First-principles data

## In3Ga2Sb5 (space group C2), (100) surface, 20.1 Å film
PBEsol results
surface energy: 0.6 J/m2

## VO2(R), (100) face, 4.6 Å film
PBE results
WF: 5.5 eV
experiment: VO2 (P21/c): work function = 4.81 eV

## Mg2Sn3O8 (space group P6_3mc, #186), lithium atom occupying a magnesium lattice site (Li_Mg) (6-fold site), 1 in 4
mBJ results
total spin moment per cell: 1 Bohr magnetons
maximum atom-resolved spin moment: 0.157 Bohr magnetons

## VCrO2Cl2, two-dimensional crystal
PBE results
in-plane ⟨Y2D⟩: 102.0 N/m
maximum atom-resolved spin moment: 2.442 Bohr magnetons
enthalpy of mixing from the two-dimensional end members CrOCl and VOCl of the same structure type: 7.352 meV/atom

## MgMn6Ge6 (space group P6/mmm, #191)
LDA results
density of states N(E) averaged over approximately EF ± 0.4 eV: 0.766 states/eV per atom
degree of spin polarisation around EF: 5.94 %
maximum atom-resolved spin moment: 1.885 Bohr magnetons
experiment: ordered moment = 2.02 μB (for Mn, 1.4 K, neutron powder diffraction)

## HfZrO4(110) (space group I4_1/a, #88), 7.1 Å film
PBE results
remark: doubtful: it includes the strain energy of another functional's geometry
surface energy: 1.0 J/m2

## ZrTiSeS5 (space group Pm, #6)
PET-OMAD-S+D3(BJ) (machine-learned potential) results
remark: without LO-TO splitting
highest-frequency Γ mode without LO–TO splitting: 487 cm-1

## BiSbSe3, neutral Se vacancy (next to 2 Bi and 1 Sb) in a sheet, 20-atom cell
LDA results
ionization potential (IP): 5.3 eV

## Hf3Ge2(100) (space group P4/mbm, #127), 3.5 Å film
PBE results
WF: 4.0 eV

## LuNiZnIn(110) (space group F-43m, #216), 4.6 Å film
PBEsol results
nearest-neighbor distance averaged over all atoms: 2.598 Å
z_max − z_min of the slab's atomic positions: 2.888 Å
smallest interatomic separation: 2.518 Å

## MoAsF (space group R3m, #160), two-dimensional crystal, 3 layers
PBE+D3(BJ) results
cleaving energy: 0.5 J/m2

## SnGeO4(100) (space group Pmn2_1, #31), 6.1 Å film
MACE-MPA-0 (machine-learned potential) results
surface energy: 1.1 J/m2

## WMoN2 (space group P6_3/mmc, #194), neutral molybdenum-on-tungsten antisite (Mo_W), 32-atom cell, from the pure elements
LDA results
remark: doubtful: it includes the strain energy of another functional's geometry
ΔEf: -0.5 eV

## YCo2Ni2B (space group C222, #21)
PBE results
remark: doubtful: it includes the strain energy of another functional's geometry
enthalpy of formation: -0.3 eV/atom

## CoPtAl2(110) (space group P4/mmm, #123), 8.5 Å film
SevenNet-0 (machine-learned potential) results
surface energy: 1.4 J/m2

## Al5BN6 (space group P-62m, #189)
r2SCAN+rVV10 results
V/N: 12 Å³/atom

## ScInSb2Te6, two-dimensional crystal
HSEsol results
calculated largest eigenvalue gap in the neighborhood of the Fermi level: 0.648 eV
calculated energy gap between occupied and unoccupied states: 0.648 eV

## rock-salt PbSe (space group Fm-3m)
LDA results
calculated largest eigenvalue gap in the neighborhood of the Fermi level: 0.279 eV
calculated energy gap between occupied and unoccupied states: 0.279 eV
experiment: band gap = 0.27 eV (cubic, 300 K)

## LaNbN2Cl2 (space group R3m, #160), two-dimensional crystal, 1 layer
PBE+D3(BJ) results
cleaving energy: 0.3 J/m2

## ZrSiC2 (space group R3m), (11-20) surface, 9.9 Å film
SCAN results
ionization potential (IP): 3.7 eV

## MgZnO2 (space group R3m, #160), neutral oxygen vacancy (V_O) (next to 3 Mg and 1 Zn), 28-atom cell, from the pure elements
PBE results
ΔEf: 5.3 eV

## C(111) (space group Fd-3m, #227), 18.6 Å film, hydrogen-capped
PBEsol results
ionization potential (IP): 3.3 eV

## CaPd2As2 (space group I4/mmm, #139)
r2SCAN results
unit-cell parameter a: 4.302 Å
cell parameter along the c axis: 10.25 Å
experiment: a = 4.282, c = 10.088 Å (ThCr2Si2-type, collapsed tetragonal, powder XRD)

## K2PtC2(11-20) (space group P-3m1, #164), 12.7 Å film
r2SCAN results
calculated VBM–CBM gap: 0.4 eV